Computed values

Crystal; Space group; System; Method; Result; observed
intermetallic Pd4Cu3Zn; Im-3m; -; DFT-PBEsol; average volume per atom 13.1 Å³/atom; -
barium tin sulfide Ba3SnS4; R3m; -; DFT-r2SCAN; "maximum electromechanical coupling coefficient k_t² 7.7 %; piezoelectric charge coefficient d33 along the direction of its maximum 33.5 pC/N; largest e33 over all crystal orientations 0.59 C/m²; highest e31,f of a substrate-clamped film 0.51 C/m²; piezoelectric voltage coefficient g33 along the direction of its maximum 248.1 mV m/N; (e31,f²/ε)_max 2.1 GPa"; -
zirconium rhodium phosphide ZrRh2P2; P-3m1; -; PBEsol, Reuss's bound at 300 K; Reuss lower bound on the bulk modulus at T = 300 K from GGA-PBEsol 184 GPa; -
RbIn3; P4/nmm; -; r²SCAN+rVV10; average volume per atom 32.3 Å³/atom; -
barium germanide BaGe2; P-3m1; -; anisotropic Eliashberg theory in PBEsol; Tc (aniso. Eliashberg) 0.0 K; -
PtGeTe; P213; -; r²SCAN+rVV10; "mass density 10.65 g/cm³; energy relative to competing phases 24 meV/atom; atomisation energy per atom 4.71 eV atom⁻¹"; -
Sc2Au; Pnma; wavelength: 633, thickness: 10; PBEsol, from the optical spectrum; ħω_p (Drude) 2.04 eV; -
Tl2CaZrS4; C2/c; -; DFT-r2SCAN; conduction-band effective mass 1.94 mₑ; -
intermetallic TaIr5PtSn; P4/mmm; -; DFT-r2SCAN; "mass density 19.80 g/cm³; energy relative to competing phases 51 meV/atom; atomisation energy per atom 7.04 eV atom⁻¹; density of states at the Fermi level 0.42 per eV per atom"; -
zirconium niobium oxide Zr3NbO; Pm-3m; -; DFT-r2SCAN; average volume per atom 18.1 Å³/atom; -
intermetallic LiIrBe2; Fm-3m; -; DFT-r2SCAN; average volume per atom 10.2 Å³/atom; -
intermetallic NbPd3In2; P4/mmm; -; r²SCAN, from the optical spectrum; ħω_p (Drude) 5.86 eV; -
calcium gold chloride CaAuCl3; P2/m; -; r²SCAN+rVV10; average volume per atom 28.6 Å³/atom; -
potassium zinc oxide K2Zn2O3; P2_1/c; -; an optimally tuned hybrid (PBE-based); "optimally tuned short-range exact-exchange fraction 27.7 %; ⟨r²⟩ − ⟨r⟩² of the Wannier function used for tuning 1.14 Å²"; -
Li2Zn2SiTe5; C2; -; DFT-HSE06; computed smallest valence-to-conduction band separation at the same k-point 2.46 eV; -
NbAlPbSrO6; F-43m; -; DFT (LDA); average volume per atom 11.5 Å³/atom; -
Cs2Se3; Cmc21; -; DFT-r2SCAN; heat of formation -1.00 eV atom⁻¹; -
scandium palladium hydride ScPdH; P4/nmm; -; DFT-PBEsol; average volume per atom 12.4 Å³/atom; -
potassium protactinium fluoride KPaF6; R-3; -; DFT-r2SCAN; magnetic moment 0.00 μ_B/atom; -
lithium rhenium oxide Li3ReO5; P2_1; -; DFT-r2SCAN; average volume per atom 10.0 Å³/atom; -
Cs2WCl6; I4/mmm; -; time-dependent LDA; main EELS peak energy (TDDFT) 22.8 eV; -
lithium zinc phosphide LiZnP; F-43m; -; DFT-HSE06; magnetic moment 0.00 μ_B/atom; -
ZrLiSiAs; P4/nmm; -; isotropic Eliashberg theory in PBEsol; superconducting Tc within the isotropic approximation to Eliashberg theory 0.0 K; -
intermetallic CaZnGa4; P-6m2; -; PBE, from the Fermi surface; mean plasma frequency 7.00 eV; -
cesium gold oxide CsAuO2; Cmcm; -; r²SCAN+rVV10; computed smallest valence-to-conduction band separation at the same k-point 2.24 eV; -
KTaN2; I-42d; -; DFT-r2SCAN; conduction-band effective mass 0.87 mₑ; -
magnesium zinc niobium oxide Mg2Zn2Nb2O9; P-3c1; without spin polarization; r²SCAN+rVV10; "mass density 5.26 g/cm³; atomisation energy per atom 5.73 eV atom⁻¹"; -
α-BiB3O6; C2; -; DFT-r2SCAN; bulk modulus B 52 GPa; bulk modulus = 38 GPa (high-pressure powder XRD)
Ac2AsTe; P6_3/mmc; -; DFT-PBEsol; average volume per atom 34.4 Å³/atom; -
intermetallic Sc2TcAg2; P4/mmm; -; DFT-r2SCAN; "mass density 7.45 g/cm³; energy relative to competing phases 99 meV/atom; atomisation energy per atom 4.21 eV atom⁻¹; density of states at the Fermi level 0.72 per eV per atom"; -
delafossite CuLaO2; -; temperature: 300; Boltzmann equation in PET-MAD, on a structure that the potential relaxed and DFT didn't; "off-diagonal fraction κOD/κL at 300 K (phonon Boltzmann transport, MLFF) 1 %; four-phonon scattering fraction for heat-carrying phonons at 300 K (BTE, MLIP) 20 %; κ-weighted median phonon MFP (MLIP, BTE, 300 K) 176.7 nm"; -
platinum telluride PtTe; R-3m; -; DFT-r2SCAN; "photon-energy span of the hyperbolic band 0.00 eV; CIELAB chroma 7; color coordinate L* 83; a* -1; CIELAB b* 7; minimum ħω_p over polarizations 5.09 eV"; -